Simulation summary

At the r2SCAN+D3(BJ) level, orthorhombic BeCu₂SiS₄ [Ama2] shows a volume of 16.4 Å3/atom. According to r2SCAN+rVV10, monoclinic tantalum titanium platinum selenide (TaTiPtSe₆) [Cm] has a volume of 22.6 Å3/atom. As measured, MgLa2TiO6 (P21/c) has a volume of 12.10 Å³/atom (diffraction). According to SevenNet-l3i5 (machine-learned potential), rhombohedral magnesium lanthanum titanium oxide (MgLa₂TiO₆) [R3̄] has a volume of 12.4 Å3/atom. At the rVV10 level, monoclinic BiAs₇S₁₂ [Pm] (-1.6% biaxial strain in the (010) plane) shows a volume of 22.6 Å3/atom. At the DFT (r2SCAN) level, Ba3As2Bi [P-62m] shows a volume of 39.6 Å3/atom. According to PET-OMAD-S+D3(BJ) (machine-learned potential), triclinic C₁₂H₁₀N₂Te₂ [P1] (at 3 GPa) has a volume of 9.5 Å3/atom. According to SevenNet-0 (machine-learned potential), trigonal Ga₂AlNP₂ [P3m1] has a volume of 18.0 Å3/atom. As measured, C16H2Br2F10N4 (P-1) at ambient pressure has a volume of 12.45 Å³/atom (100 K, diffraction). According to r2SCAN+D3(BJ), triclinic C₁₆H₂Br₂F₁₀N₄ [P1̄] (at 2 GPa) has a volume of 11.0 Å3/atom. According to DFT-PBEsol, AuBe5-type UNi₅ has a volume of 12.4 Å3/atom. According to DFT-PBEsol, hexagonal Hf-Ir-Ga compound Hf₆IrGa₂ [P6̄2m] (at 8 GPa) has a volume of 18.4 Å3/atom. At the DFT-PBEsol level, cubic Cs₂LiNF₆ [Fm3̄m] (at 6 GPa) shows a volume of 13.3 Å3/atom. At the PET-MAD-S 1.6 (machine-learned potential) level, monoclinic aluminum titanium oxide (Al₂Ti₂O₇) [C2/c] shows a volume of 12.0 Å3/atom. At the MS-PBEl level, hexagonal zirconium chromium arsenide (Zr₆CrAs₂) [P6̄2m] (at 20 GPa) shows a volume of 17.2 Å3/atom. According to DFT-PBEsol, tetragonal cadmium ruthenium nickel carbide (CdRuNi₂C) [P4/mmm] has a volume of 11.8 Å3/atom. At the DFT-PBEsol level, tetragonal Ti-Nb-Ni compound Ti₂Nb₃Ni₅ [P4/mmm] shows a volume of 13.5 Å3/atom. Experiment gives unstrained Au3Cd (P4/mmm) a volume of 17.46 Å³/atom (diffraction). At the DFT (r2SCAN) level, tetragonal Au-Cd compound Au₃Cd [I4/mmm] (+1% uniaxial strain along [110]) shows a volume of 18.1 Å3/atom. According to DFT-PBEsol, trigonal Ti₂Si₂MoC₅ [P3m1] (P3m1 order with 12% unlike pairs) has a volume of 11.8 Å3/atom. As measured, Ag (Fm-3m) at ambient pressure has a volume of 16.87 Å³/atom (diffraction). At the MACE-MPA-0 (machine-learned potential) level, cubic Ag [Im3̄m] (at 5 GPa) shows a volume of 17.3 Å3/atom. According to DFT (r2SCAN), orthorhombic Pt-Ru-Al compound PtRu₅Al₆ [Cmmm] has a volume of 13.3 Å3/atom. At the hybrid DFT (HSE06) level, orthorhombic Ba₃PSb [Pmmn] shows a volume of 40.0 Å3/atom. At the DFT (r2SCAN) level, orthorhombic InGa₄P₄Sb [Imm2] (+2% biaxial strain in the (001) plane) shows a volume of 23.2 Å3/atom. At the DFT (r2SCAN) level, rhombohedral Mg₇S₅Se₂ [R3̄m] shows a volume of 18.3 Å3/atom. According to DFT-PBEsol, orthorhombic Mg-La-In compound Mg₂La₃In [Cmmm] has a volume of 29.7 Å3/atom. At the MACE-MPA-0 (machine-learned potential) level, orthorhombic vanadium cobalt germanide (VCoGe) [Pnma] (-2.4% biaxial strain in the (001) plane) shows a volume of 12.6 Å3/atom. At the rVV10 level, triclinic C₁₀H₆Br₂AgCl₄N₂ [P1̄] (at 1 GPa) shows a volume of 14.2 Å3/atom. In experiments on KCoF3 (Pm-3m), the volume is 13.49 Å³/atom (diffraction). According to PET-OMat-S (machine-learned potential), KCoF3 [P4/mmm] has a volume of 14.0 Å3/atom. As measured, unstrained NiTiO3 (R-3) has a volume of 10.11 Å³/atom (diffraction). At the DFT-PBEsol level, ilmenite NiTiO3 [R-3] (-2% uniaxial strain along [0001]) shows a volume of 9.7 Å3/atom. According to DFT-PBEsol, tetragonal yttrium nickel telluride (Y₅NiTe₄) [I4/m] has a volume of 27.0 Å3/atom. At the hybrid DFT (HSE06) level, tetragonal ordered Ga₀.₅Al₀.₅Se [I4/mcm] (+1% biaxial strain in the (001) plane) shows a volume of 24.1 Å3/atom. At the AM05 level, tetragonal cobalt germanide (CoGe₂) [P4₂/mnm] shows a volume of 16.2 Å3/atom. According to DFT-PBEsol, monoclinic yttrium scandium aluminum nitride (YSc₂Al₂N₅) [C2/m] has a volume of 10.8 Å3/atom. Experimentally, HfCo3B2 (P6/mmm) has a volume of 10.27 Å³/atom (diffraction). According to r2SCAN+rVV10, hexagonal hafnium cobalt boride (HfCo₃B₂) [P6/mmm] has a volume of 10.0 Å3/atom.